rhombohedral K6CdAs2Se (R-3m) by r2SCAN+rVV10 => calculated VBM–CBM gap 1.05 eV
orthorhombic CaTi2O5 (Cmcm) by HSE06 => calculated VBM–CBM gap 4.41 eV
monoclinic SrSnAs2 (C2/c) by HSE06 with spin-orbit coupling => calculated VBM–CBM gap 1.15 eV
Zn2PN3 (Cmc21) by r2SCANh => calculated VBM–CBM gap 3.99 eV; vs experiment: band gap = 4.2 eV (powder, N K-edge X-ray emission and absorption spectroscopy)